First-principles data

Calculations on Zn2Pt2Co2ZrHf (P-4m2) with r2SCAN meta-GGA (remark: doubtful: it includes the strain energy of another functional's geometry) yield an enthalpy of formation of -0.65 eV atom⁻¹.
With HSE06 hybrid DFT, we obtain for NiYSi (I4_1md) a V/N of 18.0 A^3/atom.
Calculations on Nb15Ti (Pm-3m) with HSE06 hybrid DFT yield a calculated band gap E_g of 0.00 eV.
With rVV10, we obtain for MoZrTi2Se8 (C2/m) (-1.5% biaxial strain in the (100) plane) a V/N of 22.6 A^3/atom.
Calculations on AuAgFe4Y6 (I4/mmm) with HSE06 hybrid DFT (remark: doubtful: it relaxed to a cell whose proportions differ from the given one's by over 8%) yield a calculated band gap E_g of 0.00 eV.
Calculations on Mn2CoPb (F-43m) with GGA-PBEsol (remark: without LO-TO splitting) yield a highest optical phonon frequency at Γ of 235 cm⁻¹.
Calculations on Ni4PtMn3 (I4/mmm) with r2SCAN meta-GGA yield a calculated band gap E_g of 0.00 eV.
Calculations on Y6IrO12 (R-3) with DFT-LDA yield a net magnetization of 0.16 μ_B/atom.
Calculations on ReOF4 (C2/c) with rev-vdW-DF2 yield a net magnetization of 0.17 μ_B/atom.
With PBEsol+DMFT, we obtain for NiSc2Ca (P4/mmm) a max. long-lived d moment (PM state) of 0.085 Bohr magnetons, an instantaneous d-shell moment (maximum over sites) of 1.028 Bohr magnetons and a m*/m_band of 1.068.
Calculations on RbLi3S2 (C2/m) with SevenNet-0+D3(BJ) (machine-learned potential) yield an incompressibility of 28 GPa.
Calculations on SmIrAl6 (P4/mmm) with WC (remark: not the ground state) yield a net magnetization of 0.72 μ_B/atom.
With SOGGA11, we obtain for rocksalt HfN (remark: doubtful) an energy per atom referenced to the P63/mmc structure of -48.90 meV per atom.
Calculations on Ac2SiI2 (P-3m1) (on the lattice of Ac2SiBr2) with SCAN0 yield a calculated direct gap E_g,dir of 1.503 eV.
With DFT-LDA, we obtain for KFeO3 (Pm-3m) (spins parallel) a net magnetization of 0.74 μ_B/atom.
Calculations on In5CuNi4 (P3m1) with r2SCAN meta-GGA yield a V/N of 16.9 A^3/atom.
Calculations on rhombohedral AgBiSe2 (R-3m) (at 3 GPa) with HSE06 hybrid DFT yield a V/N of 23.7 A^3/atom. Experiment gives AgBiSe2 (R-3m) at ambient pressure a volume of 24.77 Å³/atom (diffraction).
With rev-vdW-DF2, we obtain for ordered Hf0.75Ti0.25O2 (Pm-3m) a modulus of rigidity (Hill average) of 94.63 GPa, an isotropic Young's modulus in the Voigt–Reuss–Hill (VRH) scheme of 253.0 GPa and an isotropic Poisson ratio (VRH) of 0.337.
Calculations on C10H8I2N2Pd (C2/c) with MACE-MPA-0 (machine-learned potential) (remark: doubtful: it includes the strain energy of another functional's geometry) yield an enthalpy of formation of -0.09 eV atom⁻¹.
Calculations on CdPbSe2 (P4/mmm) with GGA-PBEsol yield a density of states within about 0.2 eV of the Fermi energy of 0.493 states/eV per atom.
With GGA-PBEsol, we obtain for Al2SrCa2As4 (C2/m) an enthalpy of formation of -0.86 eV atom⁻¹.
With r2SCAN+rVV10, we obtain for SnSe2 (R-3m) a mass density of 5.766 g/cm3, an avg. NN distance r_NN of 2.715 Å, a lattice parameter a of 3.830 Å, a lattice parameter c of 37.64 Å and a ⟨d_NN⟩ (Sn site, 6-fold coordination) of 2.716 Å. When SnSe2 (trigonal, P-3m1) is measured, the density is 6.01 g/cm³.
Calculations on Ni3PtS6 (R-3) (R-3 order with 50% unlike pairs) with HSE03 (remark: doubtful: it includes the strain energy of another functional's geometry) yield a total-energy difference E − E(ordered R3) of -3.566 meV per atom.
With r2SCAN meta-GGA, we obtain for VHfO4 (P4/nmm) a mass density of 8.327 g/cm3, an avg. NN distance r_NN of 2.108 Å, a lattice parameter a of 3.464 Å, a lattice parameter c of 9.753 Å and a ⟨d_NN⟩ (V site, 8-fold coordination) of 2.089 Å.